DFT results

Within DFT (r2SCAN), Ga2Al2BAs5 [R3m] (-3.6% uniaxial strain along [0001]) is found to have a volume of 20.6 Å³/atom.
Experimentally, C11H8BrN3O (P-1) at ambient pressure has a volume of 10.93 Å³/atom (173 K, diffraction). Within r2SCAN+D3(BJ), C11H8BrN3O [P-1] (1 GPa) is found to have a volume of 9.8 Å³/atom.
Experimentally, FeCo (Pm-3m) has a volume of 11.66 Å³/atom (diffraction). Within PET-OMat-S (machine-learned potential), FeCo [P-3m1] (remark: not the ground state) is found to have a volume of 10.6 Å³/atom.
CrCdSi4O10 [P4/ncc] was studied in HISS, where its volume equals 12.7 Å³/atom.
Within rev-vdW-DF2, ZrW4Se10 [P-3m1] is found to have a volume of 21.1 Å³/atom.
Within DFT (PBEsol), SnMn8 [I4/mmm] (-1% uniaxial strain parallel to [001]) is found to have a volume of 11.4 Å³/atom.
Within DFT (PBEsol), D019 InNi3 (12 GPa) is found to have a volume of 11.8 Å³/atom.
Cd2Pb4Se3Te3 [Cm] (4.5 GPa) was studied in DFT (r2SCAN), where its volume equals 27.6 Å³/atom.
Within PET-OMat-S (machine-learned potential), PdBa2S [P4/mmm] is found to have a volume of 34.3 Å³/atom.
In2Sr2S5 [Ima2] was studied in DFT (r2SCAN), where its volume equals 26.2 Å³/atom.
Within DFT (PBEsol), Ti3Sc2N4 [P-3m1] is found to have a volume of 11.0 Å³/atom.
AlAuBaH6 [F-43m] was studied in DFT (LDA), where its volume equals 12.4 Å³/atom.
Measurements on Ba2NiWO6 (Fm-3m) find a volume of 13.11 Å³/atom (diffraction). Within PBEsol+U, Ba2NiWO6 [Fm-3m] is found to have a volume of 13.0 Å³/atom.
ReAg3F7 [Cm] was studied in SevenNet-0 (machine-learned potential), where its volume equals 16.4 Å³/atom.
Within DFT (PBEsol), Rb3BiAs6Se12 [P-3] is found to have a volume of 29.5 Å³/atom.
Within DFT (r2SCAN), PbPt6Cr [P4/mmm] is found to have a volume of 16.1 Å³/atom.